Calculated properties

r2SCAN run on hexagonal Cu3Ag3Al2 (P-62m) finished: volume = 15 Å³ per atom
PBEsol run on tetragonal Mg2ZrCu (P4/mmm) finished: volume = 18 Å³ per atom
r2SCAN run on α-B, +0.75% uniaxial strain along [11-20] finished: volume = 7 Å³ per atom; vs observed: unstrained B (R-3m): volume = 7.32 Å³/atom (diffraction)
r2SCAN run on cubic Mg2Si (Fm-3m), at 6 GPa finished: volume = 19 Å³ per atom; vs observed: Mg2Si (Fm-3m) at ambient pressure: volume = 21.34 Å³/atom (diffraction)
r2SCAN run on ScHf4Ti (Amm2) finished: volume = 22 Å³ per atom
HSEsol run on hexagonal LaTi3 (P-6m2) finished: volume = 20 Å³ per atom
HSE12s run on triclinic Ge4RuP4 (P1) finished: volume = 18 Å³ per atom
r2SCAN run on orthorhombic GaAl2Sb3 (C222) finished: volume = 29 Å³ per atom
PBEsol run on cubic Rh2CuGe (Fm-3m) finished: volume = 13 Å³ per atom
optB88-vdW run on rhombohedral AlSiS (R-3m), at 1 GPa finished: volume = 22 Å³ per atom
PET-MAD-S 1.6 (machine-learned potential) run on Mg2TeS (Cm) finished: volume = 28 Å³ per atom
r2SCAN run on orthorhombic NaLi2Se2S7 (Imm2) finished: volume = 22 Å³ per atom
r2SCAN run on monoclinic ZrZn5 (P2/m) finished: volume = 16 Å³ per atom
PBEsol run on tetragonal ZrTi2MoGe2 (P4mm) finished: volume = 16 Å³ per atom
PET-OMAD-S (machine-learned potential) run on monoclinic YIn2Te2S2 (Cm) finished: volume = 27 Å³ per atom
optPBE-vdW run on trigonal Ge11C (P3m1) finished: volume = 22 Å³ per atom
PBEsol run on cubic Mg6SnO8 (Fm-3m) finished: volume = 10 Å³ per atom
HSE06 run on Nb4N5 (I4/m), +1.5% uniaxial strain along [100] finished: volume = 11 Å³ per atom; vs observed: unstrained Nb4N5 (I4/m): volume = 11.28 Å³/atom (diffraction)
PET-OMAD-S (machine-learned potential) run on monoclinic Cs2PbZn2S4 (C2/m) finished: volume = 27 Å³ per atom
PBEsol run on BiTeF (P63mc) finished: volume = 27 Å³ per atom
HSE06 run on HgS (P42/mnm) finished: volume = 27 Å³ per atom; vs observed: HgS (F-43m): volume = 25.05 Å³/atom (diffraction)
PET-OMat-S (machine-learned potential) run on rhombohedral Li2MgZnN2 (R3m) finished: volume = 10 Å³ per atom
HSE06 run on trigonal GaSiCN (P3m1) finished: volume = 11 Å³ per atom
PBEsol run on MgCd3Te4 (I-42m) finished: volume = 34 Å³ per atom
PET-OMat-S (machine-learned potential) run on TaV2SiC4 (P3m1), -2% biaxial strain in the (10-10) plane finished: volume = 12 Å³ per atom
HSE06 run on MoS3 (Imma), -2% biaxial strain in the (001) plane finished: volume = 19 Å³ per atom
PET-MAD-S 1.6 (machine-learned potential) run on hexagonal HfZrCS (P6_3mc) finished: volume = 15 Å³ per atom
LDA run on NaZr2BiTe2 (R-3m), at 1.5 GPa finished: volume = 26 Å³ per atom
SevenNet-0 (machine-learned potential) run on hexagonal WC (P-6m2), +0.8% uniaxial strain along [0001] finished: volume = 11 Å³ per atom; vs observed: unstrained WC (P-6m2): volume = 10.38 Å³/atom (300 K, diffraction)
MS2 run on cubic ordered Mg0.25Cd0.75S (P-43m), -2.4% biaxial strain in the (001) plane finished: volume = 24 Å³ per atom
MACE-MPA-0 (machine-learned potential) run on trigonal RbGaGeCl6 (P312) finished: volume = 33 Å³ per atom
HSE06 run on monoclinic Bi2Sn2O7 (C2/m) finished: volume = 17 Å³ per atom